compound & space group & case & theory & result & experimental value \\
\hline
Ta2Al3 & No. 43 & - & HSE06 & near-Fermi-level density of states (DOS, window half-width ≈ 0.2 eV) 0.454 states/eV per atom & - \\
BaSnS3 & No. 12 & - & PET-OMAD-S (machine-learned potential) & ΔHf -1.13 eV/atom & - \\
Ca4H6BrCl & C2/m & +0.75% biaxial strain in the (010) plane & r2SCAN & lowest Γ-point phonon frequency excluding acoustic modes (imaginary reported as negative) 96.62 cm^-1; average ε∞ 4.248; zero-frequency electronic refractive index (directional average) 2.061 & - \\
Rb2LiGaF6 & No. 225 & - & PBEsol & volume per atom 13.6 A^3/atom & Rb2LiGaF6 (R-3m): volume 14.17 Å³/atom (diffraction) \\